| crystal | space group | experiment | theory | remark | formation energy [eV/atom] |
|---|---|---|---|---|---|
| Na2Au2SeTe | P4mm | - | PET-OMat-S (machine-learned potential) | - | -0.43 |
| hafnium tantalum carbide (Hf₂TaC₃) | P3̄m1 | - | DFT-PBE | doubtful: it includes the strain energy of another functional's geometry | -0.91 |
| sodium lanthanum zirconium oxide (NaLaZr₂O₆) | I4̄2m | - | DFT-PBE | doubtful: it includes the strain energy of another functional's geometry | -3.15 |
| YGa2AlN4 | Pm | - | PET-OMAD-S (machine-learned potential) | - | -0.96 |
| Ti2IrRuSi4 | Pm | - | DFT-PBEsol | - | -0.60 |
| InBAsSb | Pm | - | SevenNet-0 (machine-learned potential) | - | 0.17 |
| Si₉C | Cm | - | PET-OMAD-S (machine-learned potential) | - | 0.09 |
| V₄CN₃ | Cmmm | - | BLYP | doubtful: it includes the strain energy of another functional's geometry | -0.77 |
| W-Ru compound WRu | P6̄m2 | - | SCAN | - | 0.13 |
| yttrium scandium nitride (YSc₇N₈) | P2/m | - | DFT-PBEsol | - | -2.05 |
| SnCd4STe4 | R3m | - | rev-vdW-DF2 | - | -0.34 |
| V₂Zr₂C₃N | R3̄m | - | PET-MAD-S 1.6 (machine-learned potential) | - | -0.87 |
| Pb2YNbO6 | Fm-3m | - | MACE-MPA-0 (machine-learned potential) | - | -2.33 |
| Cu3Pt | Fm-3m | Cu3Pt (Pm-3m): formation enthalpy = -43.19 kJ/mol (powder, direct synthesis calorimetry) | DFT-r2SCAN | - | -0.11 |
| GaAlN2 | Pmn21 | - | DFT-PBE | - | -0.92 |
| Li3AgV2F12 | P1 | - | PBE+U | - | -2.94 |
| xenotime yttrium phosphate | - | - | MACE-MPA-0 (machine-learned potential) | - | -3.20 |
| magnesium tin oxide (MgSn₄O₅) | R3m | - | DFT-r2SCAN | doubtful: it includes the strain energy of another functional's geometry | -1.34 |
| Ga₃PAsSb | Cm | - | MACE-MPA-0 (machine-learned potential) | - | -0.30 |
| wurtzite CdTe | P63mc | CdTe (F-43m): formation enthalpy = -102 kJ/mol (293 K) | DFT-PBEsol | - | -0.38 |
| barium lead tin oxide (Ba₂PbSn₃O₉) | P4/mmm | - | SCAN | doubtful: it includes the strain energy of another functional's geometry | -2.18 |
| ε-Ag2V4O11 | C2/m | - | PBE+U | - | -1.97 |
| AuBi3 | P4/mmm | - | DFT (LDA) | - | 0.15 |
| zinc metagermanate (ZnGeO₃) | C2/c | - | MACE-MPA-0 (machine-learned potential) | - | -1.71 |